Calculated properties

SevenNet-0 (machine-learned potential) predicts that Pb6MgSe7 (I4/mmm) (on the lattice of Pb6CdSe7) (remark: without LO-TO splitting) has an ω<sub>max</sub>(Γ) of 251 cm^-1.
rVV10 gives SnBi2Se2Te2 (R3m) (+1.6% biaxial strain in the (0001) plane) (remark: without LO-TO splitting) an ω<sub>max</sub>(Γ) of 149 cm^-1.
HSE06 gives Na<sub>4</sub>CuI<sub>5</sub> (Immm, No. 71) (remark: without LO-TO splitting) an ω<sub>max</sub>(Γ) of 171 cm^-1.
PBEsol gives BaVN<sub>3</sub> (Cmcm, No. 63) (at 16 GPa) (remark: without LO-TO splitting) an ω<sub>max</sub>(Γ) of 1309 cm^-1.
PBEsol predicts that Na<sub>2</sub>Ga<sub>2</sub>O<sub>2</sub>SSe (Pm, No. 6) (+2% biaxial strain in the (001) plane, other dimensions held) (remark: without LO-TO splitting) has an ω<sub>max</sub>(Γ) of 671 cm^-1.
PET-OMat-S (machine-learned potential) gives In<sub>7</sub>Sn<sub>2</sub> (P-31m, No. 162) (+0.8% biaxial strain in the (11-20) plane) (remark: without LO-TO splitting) an ω<sub>max</sub>(Γ) of 86 cm^-1.
r2SCAN+D3(BJ) gives Rb2ZrCl6 (R-3) (+3.6% biaxial strain in the (11-20) plane) (remark: without LO-TO splitting) an ω<sub>max</sub>(Γ) of 326 cm^-1.
SevenNet-l3i5 (machine-learned potential) gives GeZr2O6 (Cm) (remark: without LO-TO splitting) an ω<sub>max</sub>(Γ) of 730 cm^-1.
PET-OMat-S (machine-learned potential) gives LiNi<sub>2</sub>P<sub>2</sub> (I4/mmm, No. 139) (+4.5% biaxial strain in the (001) plane) (remark: without LO-TO splitting) an ω<sub>max</sub>(Γ) of 449 cm^-1.
PBEsol gives D03 Mg<sub>3</sub>Y (remark: without LO-TO splitting) an ω<sub>max</sub>(Γ) of 246 cm^-1.
r2SCAN predicts that BeHg<sub>3</sub>S<sub>4</sub> (I-42m, No. 121) (+1% biaxial strain in the (001) plane) (remark: without LO-TO splitting) has an ω<sub>max</sub>(Γ) of 481 cm^-1.
PBEsol gives Mo<sub>2</sub>AlC (P6<sub>3</sub>/mmc, No. 194) (on the lattice of Ta2AlC) (remark: without LO-TO splitting) an ω<sub>max</sub>(Γ) of 607 cm^-1.
HSE06 predicts that ordered Hg<sub>0.25</sub>Zn<sub>0.75</sub>S (Cm, No. 8) (at 0.5 GPa) (remark: without LO-TO splitting) has an ω<sub>max</sub>(Γ) of 332 cm^-1.
MACE-MPA-0 (machine-learned potential) gives Mg<sub>4</sub>LaAg (P4/mmm, No. 123) (on the lattice of Mg4ScAg) (remark: without LO-TO splitting) an ω<sub>max</sub>(Γ) of 251 cm^-1.
PBEsol gives Ca<sub>2</sub>AuGa<sub>3</sub> (Cm, No. 8) (-2.4% uniaxial strain along [001], other dimensions held) (remark: without LO-TO splitting) an ω<sub>max</sub>(Γ) of 226 cm^-1.
PET-MAD-S 1.6+D3(BJ) (machine-learned potential) gives LiGaTe<sub>2</sub> (P-4m2, No. 115) (remark: without LO-TO splitting) an ω<sub>max</sub>(Γ) of 366 cm^-1. In experiments on LiGaTe2 (I-42d), the highest zone-centre phonon is 340 cm⁻¹ (Raman and infrared spectra).
SevenNet-l3i5 (machine-learned potential) predicts that Ir<sub>5</sub>Pt<sub>3</sub> (P4/mmm, No. 123) (on the lattice of Ir5Rh3) (remark: without LO-TO splitting) has an ω<sub>max</sub>(Γ) of 187 cm^-1.
HSE06 gives WGe2 (I4/mmm) (+1.5% uniaxial strain along [100]) (remark: without LO-TO splitting) an ω<sub>max</sub>(Γ) of 283 cm^-1.
PET-OMAD-S (machine-learned potential) predicts that ScHgZnAl (F-43m, No. 216) (on the lattice of ScAgZnAl) (remark: without LO-TO splitting) has an ω<sub>max</sub>(Γ) of 237 cm^-1.
r2SCAN+rVV10 gives Hf<sub>3</sub>S<sub>5</sub>Te (P31m, No. 157) (remark: without LO-TO splitting) an ω<sub>max</sub>(Γ) of 319 cm^-1.
PET-OMat-S (machine-learned potential) predicts that W<sub>2</sub>Mo<sub>4</sub>C<sub>5</sub>Si (P3m1, No. 156) (remark: without LO-TO splitting) has an ω<sub>max</sub>(Γ) of 714 cm^-1.
PBEsol predicts that Ti<sub>3</sub>Cu<sub>2</sub>Zn (P4/mmm, No. 123) (remark: without LO-TO splitting) has an ω<sub>max</sub>(Γ) of 250 cm^-1.
PET-OMAD-S (machine-learned potential) predicts that MgLa<sub>2</sub>Y (P4/mmm, No. 123) (remark: doubtful: it relaxed to a cell whose proportions differ from the given one's by over 8%; without LO-TO splitting) has an ω<sub>max</sub>(Γ) of 155 cm^-1.
r2SCAN predicts that Pt<sub>5</sub>Au (P4/mmm, No. 123) (+2.4% biaxial strain in the (001) plane, other dimensions held) (remark: without LO-TO splitting) has an ω<sub>max</sub>(Γ) of 164 cm^-1.